r2SCAN0 run on NaInO2 [R-3m], -1.6% uniaxial strain along [1-100] finished: calculated bandgap = 4.73 eV [expt.: unstrained NaInO2 (rhombohedral delafossite, R-3m): band gap 3.9 eV (powder, diffuse reflectance spectroscopy)]
HISS+SOC run on AlGa2Ni4Lu [R-3m], +0.5% biaxial strain parallel to (10-10) finished: calculated bandgap = 0.00 eV
HSEsol run on PtSn2Se5S [Cm] finished: calculated bandgap = 1.12 eV
r2SCAN50 run on Mo2CaBaO8 [I-4] finished: calculated bandgap = 8.38 eV
HISS run on YIr2GeP [I4mm] finished: calculated bandgap = 0.00 eV
hybrid DFT (HSE06) run on TiK2FCl4 [P4/mmm] finished: calculated bandgap = 2.69 eV
OFR2 run on Pt3PdGe4 [Pm] finished: calculated bandgap = 0.00 eV
PBEsol+D3 run on Mg2In2O5 [P63/mmc] finished: calculated bandgap = 1.48 eV
PBEsol+SOC run on cubic perovskite barium zirconate finished: calculated bandgap = 3.13 eV [expt.: band gap 4.74 eV (cubic perovskite, UV-visible transmittance)]
DFT (LDA) run on Ta2W3Co4 [P-3m1] (remark: doubtful) finished: calculated bandgap = 0.00 eV
PBEsol+SOC run on CuPd3O [Pm-3m] finished: calculated bandgap = 0.00 eV
HSEsol run on Ga8Ni3CoY4 [Cm] finished: calculated bandgap = 0.00 eV
DFT (r2SCAN) run on yttrium tantalate [Cmc21] finished: calculated bandgap = 4.06 eV [expt.: YTaO4 (phase not stated): optical gap 5.0 eV (luminescence excitation spectrum)]
DFT (PBEsol) run on Ruddlesden-Popper Ti2Ca3O7 finished: calculated bandgap = 2.53 eV [expt.: band gap 3.94 eV (single crystal, 300 K, optical absorption)]
N12 run on C2H4S2 [Pna21] finished: calculated bandgap = 2.15 eV
hybrid DFT (HSE06) run on YAlO2S [P4mm], -3.6% biaxial strain in the (001) plane, other dimensions held finished: calculated bandgap = 4.85 eV